1. W2VSe4Te2 [P3m1, No. 156], -1% (0001) biaxial strain: r2SCAN+D3(BJ) magnetic moment 0.1 μB/atom
2. Ge2H6O2S [Cmcm], -1.5% uniaxial strain along [010]: r2SCAN+D3(BJ) calculated smallest direct gap 3.486 eV
3. Lu3CAs [Cmcm, No. 63]: r2SCAN meta-GGA density 10.28 g/cm³, mean distance to the nearest neighbour 2.501 Å, lattice constant a 3.712 Å, lattice constant b 11.73 Å, lattice constant c 9.085 Å, mean distance from the Lu site to its 2 nearest neighbours 2.416 Å
4. ZrSnPtS6 [P3m1, No. 156]: MVS calculated smallest direct gap 1.753 eV
5. MnSn2TaO8 [Immm, No. 71]: HSEsol largest spin moment on one atom 3.517 μB
6. ordered Hf0.25Zr0.5Ti0.25N [C2, No. 5]: HSE06 hybrid DFT calculated band gap 0.0 eV
7. NbO-type molybdenum mononitride: r2SCAN meta-GGA volume 11 Å³/atom [experimental value: MoN (P63mc): volume = 10.01 Å³/atom (diffraction)]
8. Cu2ZnTiS2Se2 [Aem2, No. 39]: DFT-LDA (remark: doubtful: it includes the strain energy of another functional's geometry) energy relative to the Fmm2 order 64.27 meV/atom
9. Tl2Ti2O7 [C2/m]: DD-r2SCANH calculated band gap 3.7 eV
10. Mg2PbH6 [P-31m, No. 162]: HSE06 hybrid DFT calculated smallest direct gap 2.315 eV, shear modulus (Hill average) 22.14 GPa, Young's modulus (Hill average) 56.55 GPa, elastic constant C11 79.39 GPa, elastic constant C12 30.39 GPa, elastic constant C13 28.40 GPa
11. ordered W0.25Mo0.75S0.5Te1.5 [Imm2, No. 44], +1% (010) biaxial strain: MS2 electron effective mass 0.59 m_e
12. cubic perovskite cesium magnesium fluoride, initial symmetry I4/mcm: PET-MAD-S 1.6 (machine-learned potential) formation energy -3.5 eV/atom